DFT results

Compound & Symmetry & System & lab value & Theory & Volume [Å³ per atom] \\
\hline
Ce3Ni2B2N3 & I4/mmm & +1% biaxial strain in the (001) plane & unstrained Ce3Ni2B2N3 (I4/mmm): volume 13.01 Å³/atom (diffraction) & r²SCAN & 13 \\
β-lead dioxide & P42/mnm, tetragonal & biaxially strained by +3% in the (001) plane & unstrained PbO2 (P42/mnm): volume 13.88 Å³/atom (diffraction) & r²SCAN & 15 \\
Hf10In6N & P-31m, trigonal & - & - & PBEsol & 20 \\
c-zirconium dioxide & - & - & volume 10.99 Å³/atom (diffraction) & PET-OMat-S (machine-learned potential) & 11 \\
MoSe4Sn & Cm, monoclinic & - & - & rev-vdW-DF2 & 23 \\
Lu3O6Sc & R-3, rhombohedral & - & - & r²SCAN & 13 \\
Ta2TiWN2 & P21/m & - & - & SevenNet-0 (machine-learned potential) & 13 \\
Mo3W & P2/m, monoclinic & +1.5% uniaxial deformation along [001] & - & EAM (force field) & 16 \\
C14H12N2O4 & P-1, triclinic & external pressure of 3 GPa & C14H12N2O4 (P-1) at ambient pressure: volume 9.58 Å³/atom (150 K, diffraction) & PET-OMAD-S+D3(BJ) (machine-learned potential) & 8 \\
C2N4O4Te3 & C2/c, monoclinic & - & - & HSE06+D3 & 19 \\
CdPb2S4Sn & R-3m, rhombohedral & - & - & r²SCAN+SOC & 24 \\
P2Po3 & R-3m, rhombohedral & - & - & rev-vdW-DF2 & 28 \\
pyrite lithium superoxide & - & - & LiO2 (Fm-3m): volume 8.59 Å³/atom (diffraction) & LDA & 9 \\
CdSn5Te6 & C2/m, monoclinic & - & - & PBEsol & 30 \\
1T-niobium disulfide & - & - & - & rev-vdW-DF2 & 19 \\
TaAu3 & P-6m2 & - & - & PBEsol & 17 \\
Ru6Si5Ti & Cmmm, orthorhombic & -1% uniaxial deformation along [010] & - & PBEsol & 13 \\
NaCl-type neptunium nitride & - & - & - & PBEsol & 14 \\
SiTa6W & Pm-3, cubic & - & - & r²SCAN+rVV10 & 17 \\
Ni3V & P63/mmc, hexagonal & - & Ni3V (I4/mmm): volume 11.31 Å³/atom (diffraction) & PBEsol & 11 \\
Zr2SiGe & Fm-3m & at 12 GPa & - & r²SCAN & 17 \\
bismuth trifluoride (BiF3) & P63/mmc, hexagonal & external pressure of 2.5 GPa & BiF3 (Fm-3m) at ambient pressure: volume 12.09 Å³/atom (295 K, diffraction) & PBEsol+D3(BJ) & 12 \\
SrNi2Ga2 & P4/nmm & - & - & HSE06 & 18 \\
N5Ta2W3 & Amm2, orthorhombic & external pressure of 2.5 GPa & - & r²SCAN & 10 \\